Simulation summary

[GW (G0W0 from r2SCAN)] Sr2GeS4 (No. 40), start: r²SCAN: theoretical band gap = 4.5 eV
[HSE06 hybrid DFT] GaAl7O12 (R-3): theoretical band gap = 7.4 eV
[DD-r2SCANH with spin-orbit coupling] orthorhombic Cu8SiS6: theoretical band gap = 1.8 eV; vs lab value: Cu8SiS6 (phase matching PDF 00-039-1198, Pmn21): band gap 1.84 eV (film, photoluminescence)
[HSE06 hybrid DFT] Hg3TeS2 (No. 9) (remark: without spin-orbit coupling): theoretical band gap = 0.1 eV
[HSE06 hybrid DFT] TiSn9O20 (No. 12): theoretical band gap = 3.3 eV
[HSE06 hybrid DFT] Ca2B2O5 (P212121): theoretical band gap = 6.5 eV
[HSE06 hybrid DFT] Ho2TeS2 (No. 71) (remark: 4f levels left out): theoretical band gap = 2.5 eV
[r2SCAN meta-GGA] U2Ru2Sn (No. 127), no spin: theoretical band gap = 0.0 eV
[HSE06 hybrid DFT] Sr2ZnP2 (No. 72): theoretical band gap = 1.4 eV
[r2SCAN+rVV10] Ca2(O2)F2 (No. 12): theoretical band gap = 4.2 eV
[r2SCAN meta-GGA] BaZnIn (No. 62): theoretical band gap = 0.0 eV
[HSE06 hybrid DFT] BaUO4 (Pbcm): theoretical band gap = 4.0 eV
[r2SCAN meta-GGA] Na2Mg2C12O12·2H2O (No. 14): theoretical band gap = 3.7 eV
[HSE06 hybrid DFT] ZnIn2SnO6 (R3): theoretical band gap = 3.0 eV
[r2SCAN meta-GGA] Hf2Ni3Cu4 (C2/m): theoretical band gap = 0.0 eV
[HSE06 hybrid DFT] Y2MgS3 (No. 164): theoretical band gap = 0.0 eV